Simulation summary

DFT-PBE predicts that CoIr3 (Pmmm) has a volume per atom of 13.7 Å3/atom.
vdW-DF-cx gives MgGeO2 (No. 36) a volume per atom of 12.1 Å3/atom.
PET-OMat-S (machine-learned potential) gives La2TiScO6 (No. 123) a volume per atom of 13.0 Å3/atom.
MACE-MPA-0 (machine-learned potential) predicts that Zn4InGaO7 (No. 194) (under biaxial strain of -1.2% in the (0001) plane) has a volume per atom of 12.2 Å3/atom.
PET-OMat-S (machine-learned potential) predicts that Ga4N3P (No. 156) (under biaxial strain of -4.5% in the (10-10) plane) has a volume per atom of 12.9 Å3/atom.
rev-vdW-DF2 predicts that Sc4SeTe5 (Cm) (at 4 GPa) has a volume per atom of 25.1 Å3/atom.
DFT-PBEsol predicts that W2MoGeSi5 (No. 8) has a volume per atom of 13.6 Å3/atom.
CHGNet 0.3.0 (machine-learned potential) predicts that ordered Sn0.125Si0.875 (No. 38) (under biaxial strain of +2% in the (001) plane) has a volume per atom of 22.5 Å3/atom.
DFT-PBEsol predicts that V2O5 (No. 139) (under 16 GPa) has a volume per atom of 13.6 Å3/atom. When V2O5 (Pmmn) at ambient pressure is measured, the volume is 12.65 Å³/atom (diffraction).
DFT-PBEsol predicts that MnFeCo2Ni4 (No. 25) (ε_[001] = +1%, uniaxial) has a volume per atom of 10.6 Å3/atom.
DFT-r2SCAN gives La2SiGeO7 (No. 8) a volume per atom of 15.2 Å3/atom.
DFT-PBEsol predicts that Si7Ge3Sn4 (No. 160) (under biaxial strain of +2% in the (10-10) plane) has a volume per atom of 24.9 Å3/atom.